First-principles data

CdIn2SnO6 (R3), point defect Pb_In (site 1 of 2), substituted fraction x = 1/6 / HSE06 / calculated widest gap near the Fermi level 1.594 eV / calculated gap between filled and empty levels 0.000 eV
LiFeO3 (P1), Ru substituting for Fe (site 2 of 2), 1 in 6 / HSE06 (remark: not the ground state; doubtful) / calculated widest gap near the Fermi level 1.340 eV
AlSBr (C2/m) / HSE06+D3(BJ) / calculated widest gap near the Fermi level 4.307 eV / calculated gap between filled and empty levels 4.307 eV
RbTl2InBr4 (P2/m), point defect Pb_Tl (site 1 of 2), substituted fraction x = 1/8 / WC / calculated widest gap near the Fermi level 1.799 eV / calculated gap between filled and empty levels 0.000 eV
MgZn3S4 (P-43m), point defect Bi_S, substituted fraction x = 1/16 / r2SCAN / calculated widest gap near the Fermi level 0.958 eV / calculated gap between filled and empty levels 0.670 eV; vs measured: Zn0.75Mg0.25S (alloy, P63mc): band gap 3.95 eV (film, 300 K, optical transmission)
Ba4GeTeI2 (P2/m), Si substituting for Ge, 1 in 4 / PBEsol+D3(BJ) / calculated widest gap near the Fermi level 0.376 eV / calculated gap between filled and empty levels 0.376 eV
Rb2ZnAsH (P21/m), point defect Al_Zn, substituted fraction x = 1/6 / LDA (remark: doubtful) / calculated widest gap near the Fermi level 0.839 eV
MgCu2SnTe4 (I-42m) / r2SCAN0 (remark: doubtful) / calculated widest gap near the Fermi level 1.635 eV
La2ZrTiO7 (Imma), neutral point defect La_Zr, 44 atoms/cell / r2SCANh / calculated widest gap near the Fermi level 3.586 eV / net spin moment of the cell 1 μB / largest spin moment on one atom 0.231 μB
In2GaAl3Sb6 (P-4m2), neutral point defect Sb_In, 24 atoms/cell / HSE06 / calculated widest gap near the Fermi level 0.283 eV / calculated gap between filled and empty levels 0.283 eV
Sr2ScBiO6 (P21/c), point defect Ba_Sr, substituted fraction x = 1/8 / TASK / calculated widest gap near the Fermi level 2.805 eV / calculated gap between filled and empty levels 2.805 eV
CsCuBi2S4 (Cmcm), point defect Cl_S (next to 2 Cu), 6.25% Cl doping / HSE06 / calculated widest gap near the Fermi level 1.375 eV / calculated gap between filled and empty levels 0.000 eV
strontium orthostannate (P42/ncm) / HSE06 / calculated widest gap near the Fermi level 4.646 eV / calculated gap between filled and empty levels 4.646 eV; vs measured: Sr2SnO4 (Cmce): optical gap 4.6 eV (roughly, at an unstated temperature, by optical absorption)
Ga2Al2P3Sb (C2), neutral point defect P_Al, 32 atoms/cell / TPSS / calculated widest gap near the Fermi level 0.232 eV / calculated gap between filled and empty levels 0.075 eV
K3WO3F3 (R3), N substituting for O, 1 in 9 / HSE06 / calculated widest gap near the Fermi level 2.753 eV / calculated gap between filled and empty levels 2.126 eV / net spin moment of the cell 1 μB / largest spin moment on one atom 0.621 μB; vs measured: undoped K3WO3F3 (monoclinic, Cm): band gap 4.3 eV (298 K, minimum energy of interband transitions)
InGaSe3 (C2/m), neutral point defect V_Se (4-fold site), 30 atoms/cell / r2SCAN+D3(BJ) / calculated widest gap near the Fermi level 1.222 eV / calculated gap between filled and empty levels 1.222 eV
Sc5Al3N8 (R-3m) / r2SCAN+D3(BJ)-ATM / calculated widest gap near the Fermi level 0.828 eV / calculated gap between filled and empty levels 0.828 eV
Na5InS4 (P21/m) / AM05 / calculated widest gap near the Fermi level 2.098 eV / calculated gap between filled and empty levels 2.098 eV
cadmium gallate (Ama2) / evGW0@r2SCAN / calculated widest gap near the Fermi level 2.520 eV / calculated gap between filled and empty levels 2.520 eV; vs measured: CdGa2O4 (Fd-3m): band gap 3.5 eV (powder, diffuse reflectance)
CaMgRuH6 (F-43m), point defect Sc_Mg, substituted fraction x = 1/8 / HSE06 / calculated widest gap near the Fermi level 3.916 eV / calculated gap between filled and empty levels 0.000 eV
Ga3Al5As8 (Cm) / HSEsol / calculated widest gap near the Fermi level 1.810 eV / calculated gap between filled and empty levels 1.810 eV
SrCuO6I (P312), neutral point defect I_i, 27 atoms/cell / HSE06 (remark: doubtful: two programs disagree under PBEsol) / calculated widest gap near the Fermi level 3.631 eV / calculated gap between filled and empty levels 3.631 eV / net spin moment of the cell 3 μB / largest spin moment on one atom 0.754 μB
LaTlI, 2D slab / HISS / calculated widest gap near the Fermi level 0.650 eV / calculated gap between filled and empty levels 0.650 eV
CdZn3S2Te2 (P-4m2), As substituting for S, 1 in 8 / HSE06 / calculated widest gap near the Fermi level 1.690 eV / calculated gap between filled and empty levels 0.000 eV